Calculated properties

Q: What does HSE06@PBE give for a neutral Sb antisite on the As site (Sb_{As}) in tetragonal ordered AlAs₀.₂₅Sb₀.₇₅ (I4̄2m) (32-atom cell)?
A: The calculated widest gap near the Fermi level is 1.633 eV and the calculated gap between filled and empty levels is 1.633 eV.

Q: What does PBEsol0 give for a neutral Ge antisite on the Si site (Ge_{Si}) (site 5 of 5) in monoclinic ordered Ge₀.₅Si₂.₅N₄ (Pm) (28-atom cell)?
A: The calculated widest gap near the Fermi level is 6.135 eV and the calculated gap between filled and empty levels is 6.135 eV.

Q: What does PBE+D3 give for Cl replacing Te (Cl_{Te}) in monoclinic Ga₄SSe₂Te (P2/m) (12.5% Cl) (remark: doubtful)?
A: The calculated widest gap near the Fermi level is 0.628 eV.

Task: estimate the PBEsol result for the neutral Ge vacancy (V_{Ge}) (site 2 of 2) in a sheet of AsGeSe (24-atom cell).
Answer: calculated widest gap near the Fermi level 0.742 eV and calculated gap between filled and empty levels 0.742 eV

Q: What does HSE03 give for a neutral N vacancy in Ge3N4 (I-43d) (28-atom cell)?
A: The calculated widest gap near the Fermi level is 1.648 eV and the calculated gap between filled and empty levels is 0.000 eV.

Task: estimate the r2SCAN result for In substituting for Mg in Cd3MgS2Se2 (Cmm2) (1 in 4).
Answer: calculated widest gap near the Fermi level 1.456 eV and calculated gap between filled and empty levels 0.000 eV

Task: estimate the HSE06@PBE result for Ba3ZrSnO7 (I4mm).
Answer: calculated widest gap near the Fermi level 4.158 eV and calculated gap between filled and empty levels 4.158 eV

Task: estimate the HSEsol result for 3R-MoSe₂ (R3m).
Answer: calculated widest gap near the Fermi level 1.330 eV and calculated gap between filled and empty levels 1.330 eV
Measurements on MoSe2 (3-layer polytype, R3m) find an optical gap of 1.4 eV (nanostructure, 2 layers, 4 K, photoluminescence).

Task: estimate the PBEsol result for Ir substituting for Ru in marcasite-type RuAs2 (Pnnm) (1 in 8).
Answer: calculated widest gap near the Fermi level 0.414 eV and calculated gap between filled and empty levels 0.000 eV
Measurements on undoped RuAs2 (Pnnm) find a band gap of 0.69 eV (powder, temperature-dependent resistivity).

Task: estimate the PBE0@PBE result for monoclinic ordered Sn₀.₂₅Si₀.₇₅O₂ (C2).
Answer: calculated widest gap near the Fermi level 6.205 eV and calculated gap between filled and empty levels 6.205 eV

Task: estimate the PBEsol result for a sheet of HfSe2.
Answer: calculated widest gap near the Fermi level 0.425 eV and calculated gap between filled and empty levels 0.425 eV

Q: What does PBE0 give for the neutral Se vacancy (V_{Se}) (site 2 of 3) in trigonal MoSSe₃W (P3m1) (24-atom cell)?
A: The calculated widest gap near the Fermi level is 1.842 eV and the calculated gap between filled and empty levels is 1.842 eV.

Task: estimate the PBE+D3 result for the neutral Cs vacancy (V_{Cs}) in rhombohedral Cs₂O (R3̄m) (36-atom cell).
Answer: calculated widest gap near the Fermi level 0.642 eV and calculated gap between filled and empty levels 0.000 eV
In the lab, undoped Cs2O (R-3m) shows a band gap of 2.0 eV (approximate).

Task: estimate the HSEsol result for Cu replacing Zn (Cu_{Zn}) (site 2 of 2) in rhombohedral MgO₃Zn₂ (R3) (1 in 8) (remark: doubtful).
Answer: calculated widest gap near the Fermi level 2.787 eV
Experiment gives MgO3Zn2 (alloy, P63mc) a band gap of 3.99 eV (film, optical transmission).

Task: estimate the PBEsol result for Al replacing Si (Al_{Si}) (6-fold site) in rhombohedral Ge₃N₈Si₂Sn (R3m) (1 in 4).
Answer: calculated widest gap near the Fermi level 1.985 eV and calculated gap between filled and empty levels 0.000 eV

Task: estimate the HSE06@PBE result for a neutral Zr antisite on the Hf site (Zr_{Hf}) in monoclinic ordered Hf₀.₅Zr₀.₅O₂ (Pc) (24-atom cell).
Answer: calculated widest gap near the Fermi level 5.658 eV and calculated gap between filled and empty levels 5.658 eV